Computed values

## Al<sub>3</sub>Ni<sub>4</sub>Pd (space group P4/mmm)
BLYP results
remark: doubtful: it includes the strain energy of another functional's geometry
formation enthalpy: -0.5 eV/atom

## Ga<sub>2</sub>In<sub>4</sub>Se<sub>3</sub>Te<sub>3</sub> (space group P3m1), under 8 GPa
MN12-SX results
calculated energy band gap: 0.6 eV

## Al<sub>5</sub>Mn<sub>2</sub>Mo (space group I4/mmm), uniaxial strain ε = -4.5% along [100]
optB86b-vdW results
net magnetic moment μ: 0.6 Bohr magnetons per atom

## Al<sub>4</sub>Cr (space group I4/m), collinear AFM, moments changing sign from one (001) plane to the next
DFT-PBEsol results
theoretical density: 3.718 g/cm3
average distance from each atom to its closest neighbor: 2.624 angstrom

## Al<sub>4</sub>CoTi<sub>2</sub> (space group Cm)
r2SCAN+rVV10 results
remark: doubtful: it includes the strain energy of another functional's geometry
formation enthalpy: -0.3 eV/atom

## AgNb<sub>4</sub> (space group I4/m)
DFT-r2SCAN results
average volume per atom: 18 A^3/atom

## IrMg<sub>2</sub>O<sub>6</sub>Zn (space group R3), +4.5% shear deformation between [11-20] and [0001]
DFT-r2SCAN results
near-Fermi-level density of states (DOS, window half-width ≈ 0.2 eV): 0.711 states/eV per atom
strain energy per atom: 3.374 meV per atom
shear component of the stress tensor: 2.312 GPa

## LaLuO<sub>3</sub> (space group P3m1), +1.6% (11-20) biaxial strain
DFT-PBEsol results
remark: doubtful
reciprocal of the direction-averaged inverse hole effective mass: 1.148 m_0

## Al<sub>2</sub>BaNbO<sub>6</sub> (space group I-42m), under 2 GPa
CHGNet 0.3.0 (machine-learned potential) results
average volume per atom: 11 A^3/atom

## BiPb<sub>2</sub>Se<sub>6</sub>Ti (space group R-3), -2% (0001) biaxial strain
DFT-HSE06 results
calculated energy band gap: 0.0 eV

## Pb<sub>4</sub>Se<sub>4</sub>TeZn (space group I4mm)
PET-OMat-S (machine-learned potential) results
average volume per atom: 30 A^3/atom

## CaCdMg<sub>2</sub>SeTe<sub>3</sub> (space group Cmcm)
DFT-HSE06 results
theoretical density: 5.109 g/cm3
average distance from each atom to its closest neighbor: 2.912 angstrom
a-axis length: 11.94 angstrom
lattice parameter b: 8.498 angstrom
lattice parameter c: 8.493 angstrom

## beta-Ga<sub>2</sub>Se<sub>3</sub>, uniaxial strain ε = +1% along [010]
DFT-PBEsol results
average volume per atom: 25 A^3/atom
measured: unstrained Ga2Se3 (Cc): volume 24.56 Å³/atom (diffraction)

## C<sub>8</sub>H<sub>10</sub>FNO (space group P-1)
r2SCAN+D3(BJ)-ATM results
average volume per atom: 8 A^3/atom

## AlCo<sub>4</sub>U (space group F-43m)
DFT-PBEsol results
formation enthalpy: -0.2 eV/atom

## HgGaAlSe3Te (space group P1)
DFT-HSE06 results
average electron effective mass: 0.16 m_0